[r²SCAN+rVV10] Ti6Pb2O (P-3m1): volume = 16.4 Å³ per atom
[r²SCAN+rVV10] monoclinic LiScZrCoCu2Al3 (Pm, monoclinic): volume = 15.6 Å³ per atom
[GGA-PBEsol] orthorhombic K2Ag2GeS4 (Fddd, orthorhombic): volume = 24.0 Å³ per atom [measured: K2Ag2GeS4 (C2/c): volume 24.66 Å³/atom (diffraction)]
[r²SCAN] tetragonal Na2HgSnSe4 (I-4, tetragonal): volume = 30.9 Å³ per atom
[PET-OMat-S (machine-learned potential)] orthorhombic CdMg2ZnTe4 (Pmm2, orthorhombic): volume = 33.7 Å³ per atom
[r²SCAN] monoclinic Hf4Ti8Bi3Sb (Cm, monoclinic): volume = 20.2 Å³ per atom
[HISS] hexagonal RuSn5Pb3 (P-62m, hexagonal): volume = 26.0 Å³ per atom
[GGA-PBEsol] Hf2Ir (I4/mmm): volume = 18.2 Å³ per atom
[HSE06] In2PAs (Cm): volume = 27.0 Å³ per atom
[PET-OMAD-S (machine-learned potential)] SnPb2CdTe4 (P2/m): volume = 31.1 Å³ per atom
[r²SCAN] rhombohedral VHf2TaC4 (R-3m, rhombohedral): volume = 11.2 Å³ per atom
[r²SCAN] anti-NiAs-type rhodium monoboride: volume = 10.1 Å³ per atom
[GGA-PBEsol] monoclinic Cd6S5Se (Cm, monoclinic): volume = 25.4 Å³ per atom
[PET-OMat-S (machine-learned potential)] FeCo8 (I4/mmm): volume = 11.0 Å³ per atom
[MACE-MPA-0+D3(BJ) (machine-learned potential)] monoclinic Ba2HfSe4 (P21/m, monoclinic): volume = 32.8 Å³ per atom
[GGA-PBEsol] hexagonal Ti2FeAl3 (P63/mmc, hexagonal): volume = 14.5 Å³ per atom
[HSE06+D3] trigonal HfP2O6Cl2 (P-3m1, trigonal): volume = 16.4 Å³ per atom
[PET-OMAD-S (machine-learned potential)] ScPt5Zn4 (P4/mmm): volume = 14.5 Å³ per atom
[PET-MAD-S 1.6 (machine-learned potential)] stannite-type CZGeSe: volume = 21.8 Å³ per atom [measured: volume 21.73 Å³/atom (diffraction)]
[PET-OMAD-S (machine-learned potential)] Ag6Au2Al (Immm): volume = 16.5 Å³ per atom
[GGA-PBEsol] ZrTi7O4 (P3m1): volume = 12.4 Å³ per atom
[SevenNet-0 (machine-learned potential)] orthorhombic AuAl (Pnma, orthorhombic) (remark: doubtful: it relaxed to a cell whose proportions differ from the given one's by over 8%): volume = 17.7 Å³ per atom
[HSE06] trigonal HfZr2SiC4 (P3m1, trigonal): volume = 14.7 Å³ per atom
[LDA] PtNb2S4Se2 (C2/m): volume = 18.8 Å³ per atom
[MACE-MPA-0 (machine-learned potential)] monoclinic CoPdAs6 (C2/m, monoclinic): volume = 19.2 Å³ per atom
[GGA-PBEsol] Sc4As2SbSe (P2/m): volume = 21.0 Å³ per atom
[r²SCAN+rVV10] triclinic LiTaNb2O8 (P-1, triclinic): volume = 11.3 Å³ per atom
[r²SCAN+rVV10] monoclinic Co3NiSe8 (C2/m, monoclinic): volume = 17.8 Å³ per atom
[GGA-PBEsol] monoclinic CuAgZnSnS4 (P21, monoclinic): volume = 20.9 Å³ per atom
[r²SCAN] cubic InAu3 (Fm-3m, cubic): volume = 18.5 Å³ per atom [measured: InAu3 (Pmmn): volume 17.98 Å³/atom (diffraction)]
[SOGGA] trigonal LaIr2O6 (P-31m, trigonal): volume = 13.4 Å³ per atom
[r²SCAN] tetragonal BaSr2CaSb2O (I4mm, tetragonal): volume = 31.3 Å³ per atom